Computed values

## trigonal BaZn2Sb2 (P-3m1)
HSE results
calculated bandgap: 0.20 eV

## cubic Ca2PtTl (Fm-3m)
r²SCAN results
calculated bandgap: 0.00 eV

## tetragonal Ni3Ga4 (P4/mmm)
r²SCAN results
calculated bandgap: 0.00 eV

## ScAg2Al (Fm-3m)
GGA-PBE results
calculated bandgap: 0.00 eV

## tetragonal scheelite BiVO4
HSE results
calculated bandgap: 3.24 eV

## BaCuO2 (Cmcm)
r²SCAN results
calculated bandgap: 0.99 eV

## orthorhombic NaGa4Br5 (Cmcm)
r2SCAN+rVV10 results
calculated bandgap: 1.58 eV

## rhombohedral CsBi2CuS4 (R3m)
HSE results
calculated bandgap: 0.73 eV

## hexagonal Ba3PtI4 (P63/m)
HSE results
calculated bandgap: 0.88 eV

## defect pyrochlore NaSbO3
GGA-PBE results
calculated bandgap: 1.48 eV
measured: NaSbO3 (ilmenite, R-3): band gap = 3.6 eV

## rhombohedral Sr2SbI (R-3m)
GGA-PBE results
calculated bandgap: 1.28 eV

## tetragonal NpAs2 (P4/nmm)
GGA-PBE results
calculated bandgap: 0.00 eV

## trigonal IrCu3H6 (P-31c)
HSE results
calculated bandgap: 2.18 eV

## cubic CsLaCl3 (Pm-3m)
r²SCAN results
calculated bandgap: 0.00 eV

## tetragonal PdPtAg2Cd4 (P4/mmm)
r2SCAN+rVV10 results
calculated bandgap: 0.00 eV

## monoclinic Pb2ScNbO6 (Cm)
HSE results
calculated bandgap: 3.74 eV
measured: Pb2ScNbO6 (alloy, Pm-3m): band gap = 3.2 eV (optical absorption edge)

## zircon-type TaBO4
DD-r2SCANH with spin-orbit coupling results
calculated bandgap: 5.96 eV

## Ca4Mn3O7 (C2/m)
r2SCAN+U results
calculated bandgap: 2.99 eV

## orthorhombic KAlICl3 (Pna21)
DD-r2SCANH with spin-orbit coupling results
calculated bandgap: 7.54 eV

## rhombohedral Bi2MgTe4 (R-3m)
HSE06 with spin-orbit coupling results
calculated bandgap: 0.13 eV

## tetragonal InPaF8 (P-4)
HSE results
calculated bandgap: 6.28 eV

## tetragonal In3GaP4 (I-42m)
HSE06 with spin-orbit coupling results
calculated bandgap: 1.57 eV
measured: In0.75Ga0.25P (P63mc): band gap = 1.6 eV (nanostructure, 10 K, photoluminescence assigned to band-to-band emission)

## orthorhombic LuO(OH) (Pmn21)
r2SCAN+D4 results
calculated bandgap: 4.97 eV

## LiNiO2 (P21/c)
HSE results
calculated bandgap: 2.62 eV
measured: LiNiO2 (R-3m): band gap = 0.4 eV (powder)

## SrCuScTe3 (Cmcm)
r2SCAN+rVV10 results
calculated bandgap: 0.46 eV

## tetragonal CaRuRhP2 (P4/nmm)
r²SCAN results
calculated bandgap: 0.00 eV

## rhombohedral Na2Br3Cl (R-3m)
HSE results
calculated bandgap: 2.76 eV

## orthorhombic Cs5S2Cl (Pna21)
HSE results
calculated bandgap: 2.79 eV

## monoclinic B9O (C2/m)
HSE results
calculated bandgap: 3.32 eV

## tetragonal K4AlCr2F12 (P42/mmc)
r2SCAN+U results
calculated bandgap: 0.00 eV

## triclinic LaWO4Br (P-1)
HSE results
calculated bandgap: 3.84 eV

## orthorhombic CsAgAu2S2 (Cmcm)
DD-r2SCANH with spin-orbit coupling results
calculated bandgap: 3.59 eV